Crystal & Symmetry & System & Theory & Remark & Result & experimental value \\
\hline
A-type yttria & - & - & GW (G0W0 from PBE) & - & calculated band gap 5.84 eV & Y2O3 (Ia-3): band gap 5.6 eV (approximate value) \\
KBiGe2O6 & I-42m & - & PBEsol & - & calculated smallest direct gap 1.169 eV & - \\
Ba2BiNbO6 (barium bismuth niobium oxide) & Pmm2 & - & PBE0@PBE & - & calculated band gap 3.33 eV & Ba2BiNbO6 (double perovskite, R-3): band gap 2.8 eV (film, 300 K, UV-vis-NIR absorption) \\
rosiaite (lead metaantimonate) & - & (10-10) plane strained biaxially by +2.4% & HSE06@PBE & - & calculated band gap 3.33 eV & unstrained PbSb2O6 (P-31m): band gap 3.54 eV (powder, UV-vis diffuse reflectance) \\
CdIn2Se2Te2 & Fmm2 & - & MACE-MPA-0 (machine-learned potential) & - & energy relative to the C2 order 2.961 meV/atom & - \\
Mg3Bi2 (magnesium bismuthide) & Pn-3m & - & PBEsol & - & formation energy -0.10 eV/atom & Mg3Bi2 (La2O3 type (D5_2), P-3m1): formation enthalpy -155 kJ/mol, or -0.321 eV/atom (298 K) \\
MgZn2S3 & Pmm2 & - & PBE & - & formation energy -1.02 eV/atom & - \\
Pt2Ni2SiGe3 & Pm & - & WC & doubtful: it includes the strain energy of another functional's geometry & formation energy -0.41 eV/atom & - \\